## Ga2TeSe (P3m1), nanosheet, number of layers: 2
DFT (LDA) results
remark: doubtful
ionisation energy: 5.65 eV

## InGa2Al2As5 (Imm2), (010) face, 4.0 Å slab
TPSS results
ionisation energy: 5.23 eV

## InGaS3 (Cc), (010) face, 10.0 Å slab
HSE06@PBE results
ionisation energy: 6.22 eV

## C, substitutional oxygen (OC) in a sheet, 1-in-32 replacement
r2SCAN+D3(BJ) results
ionisation energy: 4.05 eV

## tetragonal BiOI (P4/nmm), nanosheet, number of layers: 3
r2SCAN+D3(BJ) results
ionisation energy: 6.58 eV

## 4H-ZnS (P63mc), (11-20) face, 5.7 Å slab
DFT-r2SCAN results
ionisation energy: 6.40 eV
expt.: ZnS (phase not stated): ionisation energy 7.5 eV (photothreshold)

## ZrGeTe4 (Cmc21), (110) surface, 7.7 Å film
DFT-PBE results
ionisation energy: 4.73 eV

## Ge2SeTe (Cm), (010) face, 10.1 Å slab
HSE06@PBE results
ionisation energy: 5.13 eV

## SnGeSe2 (Pmc21), nanosheet, number of layers: 3
HSE06@PBE results
remark: doubtful
ionisation energy: 5.17 eV

## VSn2S6 (C2/m), nanosheet, number of layers: 2
r2SCAN+rVV10 results
remark: doubtful: the cells may differ in a second way, such as a distortion that only some of them made, so their differences needn't come from the stated change
ionisation energy: 6.31 eV

## Sb2Se3 (Pnma), nanosheet, number of layers: 2
PBE+D3(BJ) results
ionisation energy: 4.96 eV
expt.: Sb2Se3 (orthorhombic, Pbnm setting, Pnma): ionisation energy 5.13 eV ((100) face, XPS valence band edge and secondary electron cut-off)

## ZnSnAsP (Cc), (010) face, 8.1 Å slab
WC results
ionisation energy: 4.99 eV

## Zr3TiSe8 (Pmm2), nanosheet, number of layers: 1
DFT (LDA) results
remark: doubtful
ionisation energy: 5.73 eV

## Mg2CdZnS4 (R-3m), (11-20) surface, 3.7 Å film
DFT-PBEsol results
ionisation energy: 6.36 eV

## GeSe2, sheet
DFT-r2SCAN results
ionisation energy: 5.21 eV

## LuNaSSe (I41md), (110) face, 11.9 Å slab
vdW-DF-cx results
ionisation energy: 4.79 eV